Calculated properties

K4InTaCl12 [#166] by PBE -> volume 30.4 Å³/atom
Hf2NbTi5Si8 [#25], -2.4% isotropic strain within the (010) plane by r2SCAN -> volume 15.2 Å³/atom
ZnTe (zinc telluride) [#160] by PBE+D3(BJ) -> volume 28.2 Å³/atom; vs experiment: ZnTe (F-43m): volume 28.08 Å³/atom (diffraction)
LaAg [#221] by PET-OMAD-S (machine-learned potential) -> volume 26.7 Å³/atom; vs experiment: volume 26.58 Å³/atom (diffraction)
Pb3Cd3S2Se4 [#99] by r2SCAN -> volume 25.6 Å³/atom
ordered Mg0.5Zn0.5O [#156], P3m1 site ordering, fraction of unlike pairs = 17% by PBEsol+D3 -> volume 11.8 Å³/atom
In3GaSe3S [P3m1] by SevenNet-l3i5+D3(BJ) (machine-learned potential) -> volume 27.6 Å³/atom
Co2PtPdSi2 [#115], uniaxial strain ε = +1.5% along [001] by PBEsol -> volume 13.6 Å³/atom
YPtIn [#189] by WC -> volume 21.3 Å³/atom
cubic BaZrO3 [Pm-3m] by RPBE -> volume 15.5 Å³/atom; vs experiment: volume 14.73 Å³/atom (diffraction)
NbRu2Al [#123], uniaxial strain ε = +1.2% along [100] by PBE -> volume 14.9 Å³/atom; vs experiment: unstrained NbRu2Al (Fm-3m): volume 14.43 Å³/atom (diffraction)
Y3Pd4 [#148], uniaxial strain ε = +4.5% along [0001] by PET-MAD-S 1.6 (machine-learned potential) -> volume 20.9 Å³/atom
ordered Hf0.5Zr0.5O2 [#7], P = 10 GPa by PET-OMat-S (machine-learned potential) -> volume 11.1 Å³/atom
MnCo2 [#164] by PBEsol -> volume 10.0 Å³/atom
ordered Si0.5Ge0.5 [#13], +3% isotropic strain within the (001) plane by PBE -> volume 18.1 Å³/atom
HfSi2O6 [#21], uniaxial strain ε = -2% along [010] by MACE-MPA-0+D3(BJ) (machine-learned potential) -> volume 16.8 Å³/atom
SnSi2O6 [#5], uniaxial strain ε = -2% along [100] by rigid-ion Morse (force field) -> volume 14.6 Å³/atom
Pt2Mo-type VNi2 [Immm], -1.5% biaxial strain in the (010) plane by PET-OMAD-S (machine-learned potential) -> volume 10.8 Å³/atom; vs experiment: unstrained VNi2 (Immm): volume 11.57 Å³/atom (diffraction)
chalcopyrite CuInSe2 [I-42d] by SevenNet-l3i5+D3(BJ) (machine-learned potential) -> volume 24.4 Å³/atom; vs experiment: volume 24.26 Å³/atom (diffraction)
In2AlP2As [P3m1] by PET-OMAD-S (machine-learned potential) -> volume 24.5 Å³/atom
IrO2 [P42/mnm], -2% uniaxial strain along [001] by LDA -> volume 10.2 Å³/atom; vs experiment: unstrained IrO2 (P42/mnm): volume 10.68 Å³/atom (diffraction)
TiCo2Al [#123] by r2SCAN -> volume 12.3 Å³/atom
PbZrO3 [Amm2], +0.75% uniaxial strain along [010] by PET-OMat-S (machine-learned potential) -> volume 15.0 Å³/atom; vs experiment: unstrained PbZrO3 (Amm2): volume 14.36 Å³/atom (diffraction)
Hg4ZnSe5 [R3m], -2% uniaxial strain along [0001] by Stillinger-Weber (force field) -> volume 26.7 Å³/atom